Simulation summary

With DFT-PBEsol, we obtain for monoclinic ScAlTa<sub>2</sub>O<sub>8</sub> [P2/m, No. 10] a directionally averaged hole effective mass (harmonic mean) of 1.858 m₀, an isotropic shear modulus μ (Hill approximation) of 107.6 GPa, a modulus of elasticity (Hill average) of 276.6 GPa, a Poisson's ratio (Hill) of 0.285 and a longitudinal wave velocity of the polycrystalline aggregate of 7.143 km s⁻¹.

Calculations on cubic InSnBi [F-43m, No. 216] (lattice parameters set to AgSnBi values) with DFT-HSE06 yield a density of states within about 0.2 eV of the Fermi energy of 0.486 states/eV per atom and an average band velocity magnitude at E<sub>F</sub> of 13.51 10⁵ m/s.

With EAM (force field), we obtain for tetragonal CuPt<sub>4</sub> [I4/m, No. 87] an isotropic shear modulus μ (Hill approximation) of 73.70 GPa, a modulus of elasticity (Hill average) of 202.8 GPa, a C11 of 353.2 GPa, a C12 of 221.9 GPa, a C13 of 240.2 GPa and a C33 of 342.6 GPa.

Calculations on tetragonal LiSrSb [P4/nmm, No. 129] with SOGGA yield a mean atomic volume of 26.8 A^3/atom. When LiSrSb (Pnma) is measured, the volume is 27.29 Å³/atom (diffraction).

With DFT-r2SCAN, we obtain for BeZn2HgTe4 [P-42m] a density of 6.184 g/cm³, an avg. NN distance r<sub>NN</sub> of 2.573 Å, a length of lattice vector a of 6.133 Å, a cell length c of 6.074 Å and a mean bond length between the Hg site and its 4 nearest neighbours of 2.795 Å.

With DFT (LDA), we obtain for theta-Al<sub>2</sub>Cu [I4/mcm, No. 140] a density of states within about 0.2 eV of the Fermi energy of 0.335 states/eV per atom.

With PET-OMat-S (machine-learned potential), we obtain for rhombohedral La<sub>2</sub>CoNiSe<sub>6</sub> [R-3, No. 148] a mean atomic volume of 21.6 A^3/atom.

With DFT-PBEsol, we obtain for monoclinic Ag<sub>2</sub>In<sub>2</sub>Se<sub>3</sub>Te [C2, No. 5] an E<sub>form</sub> of -0.33 eV/atom.

With DFT-r2SCAN, we obtain for rhombohedral MgInAlO<sub>4</sub> [R3m, No. 160] (-1% uniaxial strain parallel to [0001]) a mean atomic volume of 11.1 A^3/atom.

Calculations on cubic Pd<sub>7</sub>Ga [Fm-3m, No. 225] with DFT-HSE06 yield a frequency of the lowest Γ-point optical mode (negative values denote imaginary frequencies) of 52.15 cm-1.

Calculations on Zr3VRu4 [Im-3m] with DFT-HSE06 yield a density of states within about 0.4 eV of the Fermi energy of 0.240 states/eV per atom, a spin polarization near the Fermi level of 12.93 %, an isotropic shear modulus μ (Hill approximation) of 104.4 GPa, a modulus of elasticity (Hill average) of 267.4 GPa, a maximum zone-centre vibrational frequency of the computational cell of 253.1 cm-1 and a max. atomic spin moment m<sub>s</sub> of 1.957 Bohr magnetons.

With DD-r2SCANH, we obtain for monoclinic Li<sub>4</sub>Sr<sub>3</sub>Sn<sub>2</sub>N<sub>6</sub> [C2/m, No. 12] a theoretical energy gap of 3.15 eV.

Calculations on monoclinic NaLiCs<sub>2</sub>S<sub>2</sub> [C2/m, No. 12] with DFT-PBEsol yield an average electron effective mass of 0.31 m₀.

Calculations on tetragonal Ag<sub>2</sub>AlBO<sub>4</sub> [I-4, No. 82] with DFT-HSE06 yield a theoretical minimum direct band gap of 2.866 eV.

Calculations on tetragonal ordered PdIn<sub>0.5</sub>Al<sub>0.5</sub> [P4/mmm, No. 123] with DFT-PBEsol yield a density of states within about 0.2 eV of the Fermi energy of 0.327 states/eV per atom, an average band velocity magnitude at E<sub>F</sub> of 8.651 10⁵ m/s, an isotropic shear modulus μ (Hill approximation) of 45.90 GPa, a modulus of elasticity (Hill average) of 124.8 GPa, a C11 of 189.5 GPa and a C12 of 132.5 GPa.

Calculations on tetragonal CsRbMg<sub>2</sub>Bi<sub>2</sub> [P4mm, No. 99] with DFT (LDA) yield an average electron effective mass of 0.07 m₀.

Calculations on rhombohedral SbTlF<sub>6</sub> [R-3, No. 148] with SevenNet-l3i5 (machine-learned potential) yield a C44 of 5.56 GPa, a Poisson's ratio (Hill) of 0.210, a longitudinal wave velocity of the polycrystalline aggregate of 1.331 km s⁻¹, a transverse elastic wave velocity in the polycrystal of 0.806 km s⁻¹ and a Debye temperature from elastic wave velocities of 93.33 K.

Calculations on hexagonal TiHf<sub>2</sub>B<sub>6</sub> [P6/mmm, No. 191] with PET-OMat-S (machine-learned potential) yield a C44 of 245.1 GPa, a Poisson's ratio (Hill) of 0.134, a longitudinal wave velocity of the polycrystalline aggregate of 7.798 km s⁻¹, a transverse elastic wave velocity in the polycrystal of 5.069 km s⁻¹ and a Debye temperature from elastic wave velocities of 780.4 K.

With DFT-r2SCAN, we obtain for Ta2CrCo3 [R-3m] a density of states within about 0.4 eV of the Fermi energy of 1.163 states/eV per atom, an isotropic shear modulus μ (Hill approximation) of 137.9 GPa, a modulus of elasticity (Hill average) of 353.4 GPa, a C11 of 470.7 GPa, a C12 of 155.7 GPa and a C13 of 170.9 GPa.

With DFT-HSE06, we obtain for ZrTiGe [P-62m] (remark: doubtful: it includes the strain energy of another functional's geometry) an E<sub>form</sub> of -0.85 eV/atom.

Calculations on orthorhombic In<sub>5</sub>AlP<sub>6</sub> [Pmm2, No. 25] with MGGAC yield a theoretical energy gap of 2.07 eV.

With DFT-PBEsol, we obtain for tetragonal Ta<sub>3</sub>VPt<sub>4</sub> [I4/mmm, No. 139] an incompressibility of 270 GPa.

Calculations on hexagonal ZrTa<sub>2</sub>AlC<sub>2</sub> [P6<sub>3</sub>mc, No. 186] with DFT-PBEsol yield a mean atomic volume of 13.9 A^3/atom.

With DFT-HSE06, we obtain for trigonal Ba<sub>3</sub>ZrTi<sub>2</sub>O<sub>9</sub> [P-3m1, No. 164] a theoretical energy gap of 3.64 eV.

Calculations on monoclinic Ga<sub>2</sub>AlP<sub>2</sub>Sb [Cm, No. 8] with DFT (LDA) yield an E<sub>form</sub> of -0.33 eV/atom.

With PET-OMat-S+D3(BJ) (machine-learned potential), we obtain for orthorhombic Sb<sub>2</sub>Te<sub>3</sub> [Pnma, No. 62] an E<sub>form</sub> of -0.09 eV/atom. When Sb2Te3 (R-3m) is measured, the formation enthalpy is -59.05 kJ/mol (powder, 298 K, EMF with glycerol electrolyte).

With DFT-PBEsol, we obtain for rhombohedral Sr<sub>3</sub>VPO<sub>8</sub> [R3m, No. 160] (under 10 GPa pressure) (remark: without LO-TO splitting) a highest phonon wavenumber at q = 0 (without LO–TO splitting) of 1043 cm-1.

Calculations on tetragonal WRu<sub>5</sub>Al<sub>4</sub> [P4/mmm, No. 123] with DFT-PBEsol yield an incompressibility of 235 GPa.

Calculations on triclinic NaAgHgGeSSe<sub>3</sub> [P1, No. 1] with DFT-r2SCAN yield an E<sub>form</sub> of -0.48 eV/atom.

With PET-OMat-S (machine-learned potential), we obtain for orthorhombic BeCd<sub>3</sub>Te<sub>4</sub> [Amm2, No. 38] a mean atomic volume of 32.6 A^3/atom.

With SCAN+rVV10, we obtain for ilmenite NiTiO<sub>3</sub> (-1.5% strain along [0001], no Poisson relaxation) (remark: not the ground state) a magnetic moment per atom of 0.40 μB per atom. When unstrained NiTiO3 (R-3) is measured, the saturation moment per atom is 0.446 μB (in a saturating field, 1.5 K, pulsed-field magnetisation).

With DFT-PBEsol, we obtain for orthorhombic IrAl<sub>5</sub> [Pmmm, No. 47] (biaxially strained by +1.6% in the (010) plane) (remark: without LO-TO splitting) a highest phonon wavenumber at q = 0 (without LO–TO splitting) of 392 cm-1.